formula, symmetry, system, functional, remark, result, observed
tetragonal Fe2PtPdNi2, No. 123, "(1 0 1) surface, 10.2 Å thick film", HISS, doubtful, E_vac − E_F 4.45 eV, -
3R-AgAlO2, -, -, HSE, -, computed largest energy gap near the Fermi level 2.803 eV; computed gap between the highest occupied and lowest unoccupied levels 2.803 eV, "band gap = 3.2 eV (3-layer polytype, powder, diffuse reflectance)"
Ta3NbNi4, I4mm, -, r²SCAN, -, ρ 12.65 g cm⁻³; average nearest-neighbor distance ⟨d_NN⟩ 2.570 Å; lattice parameter a 4.449 Å; lattice parameter c 11.55 Å; mean interatomic distance between tantalum and its 14 nearest neighbouring atoms 2.873 Å; mean interatomic distance between niobium and its 14 nearest neighbouring atoms 2.875 Å, -
monoclinic CuWO4, No. 14, "(0 0 1) surface, 10.5 Å thick film", r²SCAN, not the ground state, ionisation energy 7.01 eV, -
orthorhombic MgPd6Zn5, No. 65, -, HSE, doubtful: it includes the strain energy of another functional's geometry, ΔH_f -0.75 eV/atom, -
MgZr3N, Pmmm, "O substituting for N, 1 in 6", MS0, doubtful: it includes the strain energy of another functional's geometry, energy of substitution -1.61 eV, -
tetragonal FeZn2, No. 141, -, HSEsol, -, average DOS within approximately ±0.4 eV of the Fermi level 0.212 states/eV per atom; near-E_F spin polarization -0.85 %; maximum spin magnetic moment on a single atom 3.023 μ_B, -
ZrRhCuIn, -, "(110) film, around 9 angstroms thick, outermost copper swapped out for silver", HSE12+SOC, -, computed energy gap 0.00 eV, -
Nb2Ti3C5, R-3m, "neutral Ti vacancy (site 1 of 2), 40-atom cell, from the pure elements", r2SCAN+SOC, doubtful: it includes the strain energy of another functional's geometry, energy of formation 7.82 eV, -
monoclinic CuBSSe, No. 9, "(0 1 0) surface, 10.8 Å thick film", r²SCAN, -, EA 3.91 eV, -
orthorhombic MgCdHgS3, No. 44, "(0 1 0) surface, 10.3 Å thick film", HSE, -, E_surf 0.41 J m-2, -
orthorhombic CaLaIr4AsP3, No. 44, -, PET-OMat-S (machine-learned potential), -, volume per atom 18.1 Å3/atom, -
Nb3Pd, -, "(010) film, ~9 Å slab cut parallel to {110} of the cubic parent structure, with Zr occupying the outermost Nb sites", GGA-PBEsol, -, average DOS within approximately ±0.2 eV of the Fermi level 1.267 states/eV per atom, -
hexagonal ErNiAl, No. 189, "(10-10) surface, 6.0 Å thick film", BEEF-vdW, -, average DOS within approximately ±0.2 eV of the Fermi level 2.500 states/eV per atom; near-E_F spin polarization -75.22 %; maximum spin magnetic moment on a single atom 2.545 μ_B, -
monoclinic In5Al3As2Sb6, No. 6, "substitutional Te impurity at the As site (Te_{As}) (next to 3 Al and 1 In), 1 out of 4", r2SCAN+rVV10, -, computed largest energy gap near the Fermi level 0.393 eV; computed gap between the highest occupied and lowest unoccupied levels 0.000 eV, -
monoclinic CaMnIrO4, No. 10, -, r²SCAN, -, ΔH_f -1.88 eV/atom, -
IrSn2, -, "(311) film, approximately 8 Å thick", GGA-PBEsol, -, lattice parameter a 4.489 Å; b-axis lattice constant 14.89 Å; average nearest-neighbor distance ⟨d_NN⟩ 2.643 Å; thickness excluding van der Waals radii 6.588 Å, -
hexagonal La3Pt2CuIn3, No. 189, "(10-10) surface, 20.0 Å thick film", HISS, -, average DOS within approximately ±0.2 eV of the Fermi level 0.522 states/eV per atom, -
tetragonal Hf4Ru5Zn, No. 123, "neutral Ru on the Zn site (Ru_{Zn}), 40-atom simulation cell, with respect to the elemental phases", r²SCAN, doubtful, energy of formation 1.40 eV, -
orthorhombic MgZnSe2, No. 31, -, HSEsol, -, average electron effective mass 0.16 m_0, -
δ-MoN, No. 186, "substitutional Li impurity at the Mo site (Li_{Mo}) (site 1 of 2), 1 out of 16", optB88-vdW, -, average DOS within approximately ±0.4 eV of the Fermi level 0.418 states/eV per atom, -
TbIr2Si2, P4/nmm, -, HSE, -, computed energy gap 0.00 eV, -
BN, F-43m, "Cu substituting for B, 1 in 27", GGA-PBEsol, -, total spin magnetic moment of the cell 2 μ_B; maximum spin magnetic moment on a single atom 0.574 μ_B, -
NaLiBe2P2, P-3m1, "(11-20) surface, 3.6 Å film", HSE, -, EA 1.99 eV, -